Computed values

Formula	Space group	Case	observed	Theory	Remark	Result
orthorhombic indium aluminum oxide (InAlO3)	Cmc2_1, No. 36	-	-	r2SCAN+D3(BJ)	doubtful: two programs disagree under rev-vdW-DF2	b-axis length 14.80 angstrom
triclinic IrAu5 intermetallic	P-1, No. 2	-	-	PBEsol	-	b-axis length 5.826 angstrom; unit cell dimension c 6.390 angstrom; density ρ 19.77 g/cm³; nearest-neighbor distance averaged over all atoms 2.801 angstrom; mean Ir–neighbor distance (12 nearest neighbors) 2.832 angstrom
α-MoO3	Pnma	Re substituting for Mo, 25% Re	-	r2SCAN+rVV10	-	b-axis length 3.720 angstrom; unit cell dimension c 3.758 angstrom; average bond length at the dopant site (4 nearest neighbors) 1.837 angstrom
Au3F8	P21/c	-	b = 10.708 Å (single crystal, single-crystal diffraction, on the paper's own axes)	r2SCAN+D3(BJ)	-	b-axis length 10.70 angstrom; cell angle beta (conventional cell) 132.0 °
triclinic CuAg3N4C4O4	P-1, No. 2	-	-	rev-vdW-DF2	doubtful	b-axis length 6.890 angstrom; unit cell dimension c 6.937 angstrom
monoclinic PdSiS3	C2/m, No. 12	iron substituting for palladium, 1 in every 6 substituted	-	r2SCAN+rVV10	-	b-axis length 3.397 angstrom
orthorhombic lead oxide (Pb3O4)	Pbam, No. 55	selenium substituting for lead (site 1 of 2), 1 in every 12 substituted	-	r2SCAN	-	b-axis length 10.06 angstrom; unit cell dimension c 3.457 angstrom; relative variation of the volume per atom 1.928 %
orthorhombic lithium rhodium hydride (Li3RhH4)	Cmcm, No. 63	-	-	r2SCAN	-	b-axis length 8.874 angstrom; unit cell dimension c 8.775 angstrom
triclinic In7GaPAs7	P1, No. 1	tellurium substituting for arsenic (site 5 of 7), 1 in every 14 substituted	-	r2SCAN	doubtful	b-axis length 7.422 angstrom
orthorhombic VAu2 intermetallic	Cmcm, No. 63	-	a = 8.482, b = 4.81, c = 4.684 Å (diffraction, on the paper's own axes)	PBEsol	-	b-axis length 4.788 angstrom; unit cell dimension c 4.731 angstrom; density ρ 15.32 g/cm³; nearest-neighbor distance averaged over all atoms 2.747 angstrom; mean Au–neighbor distance (10 nearest neighbors) 2.801 angstrom
CuSiO3	Pmma	Ag substituting for Cu, 1 in 8	-	r2SCAN+rVV10	not the ground state	b-axis length 2.851 angstrom; unit cell dimension c 4.623 angstrom; average bond length at the dopant site (4 nearest neighbors) 2.070 angstrom; relative variation of the volume per atom 1.772 %
NiAu5In4	P-1	-	-	r2SCAN	-	b-axis length 5.455 angstrom